First-principles data

With SevenNet-l3i5 (machine-learned potential), we obtain for W6MoRh in Cmmm, No. 65 a mean atomic volume of 16.0 Å^3/atom.
With optPBE-vdW, we obtain for zirconium triselenide in P2_1/m, No. 11 (+2% [010] uniaxial strain) a mean atomic volume of 25.4 Å^3/atom. In the lab, unstrained ZrSe3 (P21/m) shows a volume of 23.74 Å³/atom (diffraction).
Calculations on ordered Ga0.75Al0.25N in P-43m, No. 215 (biaxial ε∥ = +0.8%, (001) plane) with GFN1-xTB (tight binding) yield a mean atomic volume of 12.9 Å^3/atom.
With SCAN, we obtain for ordered Ga0.5Al0.5N in R3m, No. 160 (biaxial ε∥ = +1%, (0001) plane) a mean atomic volume of 11.0 Å^3/atom.
Calculations on Ti3MoCuNi in I4/mmm, No. 139 with EAM (force field) yield a mean atomic volume of 15.2 Å^3/atom.
With DFT (r2SCAN), we obtain for Sc3GaAl2N6 in P-3m1 a mean atomic volume of 10.0 Å^3/atom.
With DFT (PBEsol), we obtain for lutetium nickel borocarbide in I4/mmm, No. 139 (+1% [001] uniaxial strain) a mean atomic volume of 10.3 Å^3/atom.
Calculations on BaRh2Sb2 in I4/mmm, No. 139 with HISS yield a mean atomic volume of 24.3 Å^3/atom.
With DFT (r2SCAN), we obtain for Li2LaBiSe4 in P2/m, No. 10 a mean atomic volume of 25.2 Å^3/atom.
With LAK, we obtain for cubic BaFeO3 in Pm-3m (+2.4% biaxial strain in the (111) plane) a mean atomic volume of 13.2 Å^3/atom. Measurements on unstrained BaFeO3 (R3m) find a volume of 13.08 Å³/atom (293 K, diffraction).
Calculations on Zr5TiO3 in P31m, No. 157 with DFT (r2SCAN) yield a mean atomic volume of 15.5 Å^3/atom.
With DFT (r2SCAN), we obtain for Rb2MnBr4 in I4/mmm (remark: not the ground state) a mean atomic volume of 34.7 Å^3/atom.
Calculations on Li2Ge2AsP in Pm with DFT (PBEsol) yield a mean atomic volume of 18.9 Å^3/atom.
With DFT (r2SCAN), we obtain for ordered ZnS0.5Se0.5 in I-42d, No. 122 a mean atomic volume of 21.1 Å^3/atom.
Calculations on ordered LaHf0.5Zr0.5Ge in C2/m, No. 12 with HSE12s yield a mean atomic volume of 25.6 Å^3/atom.
Calculations on MgCdHg3S5 in R3m with PBEsol+D3(BJ) yield a mean atomic volume of 24.2 Å^3/atom.